tetragonal germanium dioxide by BEEF-vdW → unit-cell edge length a 4.493 Å, c-axis lattice parameter 2.910 Å; vs lab value: a = 4.396 Å (298 K, X-ray powder diffraction)
delafossite copper gallium oxide by revTPSS → unit-cell edge length a 2.977 Å, c-axis lattice parameter 17.267 Å; vs lab value: a = 2.98, c = 17.1 Å (delafossite)
europium oxysulfate (space group C2/c) by HSE06+D3 → unit-cell edge length a 13.693 Å, b-axis lattice constant 4.147 Å, c-axis lattice parameter 8.033 Å, β 107.42 deg
Mn5Si3-type Zr$_{5}$Si$_{3}$ (space group P6$_{3}$/mcm) by r²SCANh → unit-cell edge length a 7.987 Å, c-axis lattice parameter 5.559 Å; vs lab value: a = 7.903, c = 5.581 Å
Eu$_{2}$ZnGe$_{2}$OS$_{6}$ (space group P$\bar{4}$2$_{1}$m) by DFT (PBE) → unit-cell edge length a 9.438 Å, c-axis lattice parameter 6.170 Å; vs lab value: a = 9.397, c = 6.159 Å (powder XRD)
lanthanum nickel carbide (space group Amm2) by vdW-DF-cx → unit-cell edge length a 3.943 Å, b-axis lattice constant 4.538 Å, c-axis lattice parameter 6.079 Å; vs lab value: a = 3.957, b = 4.561, c = 6.199 Å (orthorhombic CeNiC2 type, 300 K, neutron powder diffraction, on the paper's own axes)
BiMn$_{2}$O$_{5}$ (space group Pbam) by r²SCAN0 → unit-cell edge length a 7.555 Å, b-axis lattice constant 8.483 Å, c-axis lattice parameter 5.714 Å; vs lab value: a = 7.54, b = 8.534, c = 5.766 Å (diffraction, on the paper's own axes)
FeB-type YPt (space group Pnma) by optB86b-vdW → unit-cell edge length a 6.990 Å, b-axis lattice constant 4.500 Å, c-axis lattice parameter 5.545 Å
LaNi$_{12}$B$_{6}$ (space group Cmc2$_{1}$) by LAK → unit-cell edge length a 9.662 Å, b-axis lattice constant 7.466 Å, c-axis lattice parameter 11.153 Å; vs lab value: a = 9.598, b = 7.414, c = 11.075 Å (diffraction, on the paper's own axes)
MnP-type palladium monogermanide (space group Pnma) by SCAN → unit-cell edge length a 5.736 Å, b-axis lattice constant 3.550 Å, c-axis lattice parameter 6.219 Å; vs lab value: a = 5.782, b = 3.481, c = 6.259 Å (on the paper's own axes)
hexagonal dinickel phosphide by DFT (PBEsol) → unit-cell edge length a 5.806 Å, c-axis lattice parameter 3.320 Å; vs lab value: a = 5.893, c = 3.402 Å (powder X-ray diffraction)
lithium perchlorate (space group Pnma) by RPBE → unit-cell edge length a 8.960 Å, b-axis lattice constant 7.393 Å, c-axis lattice parameter 5.118 Å; vs lab value: a = 8.645, b = 6.851, c = 4.825 Å (173 K, diffraction, on the paper's own axes)